Q: What does LDA give for InPS3 in Immm?
A: The volume per atom is 21.2 Å³ per atom.

Task: estimate the EAM (force field) result for W2Co6Al3Cu in I4mm, tetragonal.
Answer: volume per atom 13.5 Å³ per atom

Task: estimate the LDA result for AuO in P42/mmc, tetragonal.
Answer: volume per atom 14.4 Å³ per atom

Task: estimate the HSE12s result for Pd2Ni4AgAuSn4 in Immm, orthorhombic.
Answer: volume per atom 17.7 Å³ per atom

Q: What does LDA give for 4Hb-tantalum disulphide?
A: The volume per atom is 17.8 Å³ per atom.
As measured, TaS2 (Fmm2) has a volume of 35.06 Å³/atom (diffraction).

Task: estimate the PBEsol result for ordered ZnS0.75Se0.25 in Cm, monoclinic.
Answer: volume per atom 20.0 Å³ per atom

Q: What does r²SCAN+rVV10 give for NiPtAl2 in P4/mmm (+1.6% uniaxial strain along [001])?
A: The volume per atom is 13.1 Å³ per atom.

Task: estimate the r²SCAN+SOC result for MgLaCuP2 in P3m1, trigonal.
Answer: volume per atom 20.6 Å³ per atom

Q: What does vdW-DF2 give for TiS in P-6m2?
A: The volume per atom is 16.2 Å³ per atom.
Experimentally, TiS (R-3m) has a volume of 14.86 Å³/atom (diffraction).

Q: What does HSEsol give for RuAgZnSn in F-43m, cubic?
A: The volume per atom is 15.8 Å³ per atom.

Q: What does r2SCAN give for ordered In0.2Ga0.8P0.6As0.4 in Imm2, orthorhombic?
A: The volume per atom is 22.3 Å³ per atom.

Task: estimate the r²SCAN+rVV10 result for vanadium disilicide in Cmcm, orthorhombic.
Answer: volume per atom 12.8 Å³ per atom
In the lab, VSi2 (P6422) shows a volume of 12.82 Å³/atom (diffraction).

Task: estimate the EAM (force field) result for MoPt2-type WPt2 (at a pressure of 4 GPa).
Answer: volume per atom 15.8 Å³ per atom

Task: estimate the SOGGA11 result for CaSnTe2 in P4/mmm, tetragonal (biaxial ε∥ = -4.5%, (001) plane).
Answer: volume per atom 29.0 Å³ per atom

Task: estimate the PBEsol result for Cs3KRb2Au3Br3 in Cm, monoclinic.
Answer: volume per atom 42.2 Å³ per atom

Task: estimate the PBEsol result for Sr2Au3Ge in R-3m, rhombohedral (biaxial ε∥ = -0.75%, (0001) plane).
Answer: volume per atom 21.8 Å³ per atom